Calculated properties

Ir1 Mo3 (Pm$\bar{3}$n), uniaxially strained by +2% along [111], zero transverse strain
functional: r²SCAN
remark: without LO-TO splitting
highest zone-center phonon: 253 cm⁻¹

GaAl2As2Sb (P3m1)
functional: HSE06
elastic constant C13: 32.71 GPa
elastic constant C33: 136.5 GPa
elastic constant C44: 35.38 GPa
Poisson's ratio (Hill average): 0.248
Vickers hardness (empirical estimate): 6.018 GPa
longitudinal speed of sound in a polycrystal: 5.210 km/s

C5 Si4 Ti1 (Imm2)
functional: GGA-PBEsol
bulk modulus: 208 GPa

Cu2 Nb1 Si4 Zr1 (P4mm)
functional: GGA-PBEsol
formation energy: -0.57 eV per atom

C1 N2 O2 Y2 (P$\bar{3}$m1), biaxial ε$_∥$ = +3%, (0001) plane
functional: PET-OMAD-S (machine-learned potential)
energy relative to the unstrained cell: 15.34 meV/atom
mean in-plane stress, positive in tension: 5.790 GPa

β-cristobalite SiO2 (I-42d), +4.5% shear strain between [110] and [001]
functional: Tersoff (force field)
remark: without LO-TO splitting
highest zone-center phonon: 1235 cm⁻¹
experimental value: unstrained SiO2 (P42/mnm): highest zone-centre phonon = 966.2 cm⁻¹ (Raman)

Li1 Pb1 Rh1 Ti1 (F$\bar{4}$3m), -0.5% [001] uniaxial strain
functional: WC
calculated smallest direct gap: 1.356 eV

Si1 Ti2 (I4/mcm)
functional: HSE06
remark: without LO-TO splitting
highest zone-center phonon: 465 cm⁻¹

Ge7 Si4 Sn1 (P3m1)
functional: PET-MAD-S 1.6 (machine-learned potential)
volume: 22.9 Å³ per atom

ScSnTe (P4/nmm)
functional: GGA-PBEsol
bulk modulus: 68 GPa

HfTiGaC (P-3m1)
functional: PET-OMAD-S (machine-learned potential)
formation energy: -0.79 eV per atom

Au1 Sb2 Sn1 (Cmmm)
functional: PET-OMat-S (machine-learned potential)
bulk modulus: 54 GPa

Cu1 Ge1 In2 Sr1 (I4mm)
functional: r²SCAN
lowest optical phonon at the zone centre (negative if imaginary): 78.75 cm⁻¹

β-InSe (P6$_3$/mmc), uniaxially strained by +2% along [1$\bar{1}$00], zero transverse strain
functional: rVV10
lowest optical phonon at the zone centre (negative if imaginary): 14.82 cm⁻¹

V2Pd (P4/nmm)
functional: PET-OMat-S (machine-learned potential)
shear modulus (Hill average): 44.54 GPa
Young's modulus (Hill average): 123.1 GPa
elastic constant C11: 225.1 GPa
elastic constant C12: 151.7 GPa
elastic constant C13: 148.7 GPa
elastic constant C33: 211.9 GPa

tetragonal BaO$_2$ (I4/mmm), biaxial ε$_∥$ = -1.5%, (110) plane
functional: HSE06
volume: 16.2 Å³ per atom
experimental value: unstrained BaO2 (I4/mmm): volume = 16.33 Å³/atom (diffraction)

Al1 In3 Sb4 (P3m1)
functional: r²SCAN
remark: doubtful
lattice thermal conductivity along the c axis at 300 K: 8.535 W/(m K)

Ca2 La1 O6 Ta1 (C2/m)
functional: v2-sregTM
electron effective mass: 0.77 electron masses

C1 Hf2 O1 (I4$_1$/amd)
functional: SevenNet-l3i5 (machine-learned potential)
elastic constant C44: 84.41 GPa
Poisson's ratio (Hill average): 0.315
longitudinal speed of sound in a polycrystal: 5.547 km/s
transverse speed of sound in a polycrystal: 2.885 km/s
elastic Debye temperature: 419.8 K

Be2 Hg1 S1 Se2 (Cmc2$_1$)
functional: WC
formation energy: -0.64 eV per atom

Cd6 Hf1 O8 (Fm$\bar{3}$m)
functional: HSE06
bulk modulus: 126 GPa

Mn2N (Pnnm)
functional: r2SCAN+rVV10
magnetic moment: 1.66 μB per atom

KNbSe3 (R-3)
functional: LDA
remark: doubtful: it includes the strain energy of another functional's geometry
formation energy: -0.85 eV per atom

As1 Ca4 Cl1 S1 Se1 (I$\bar{4}$m2), -0.5% [100] uniaxial strain
functional: GGA-PBEsol
volume: 24.3 Å³ per atom